{"formula": "Ba3Lu4O9", "sg": "R3", "xc": "PBE", "mean atomic volume [A^3/atom]": 16.5, "observed": "volume = 16.24 Å³/atom (diffraction)"}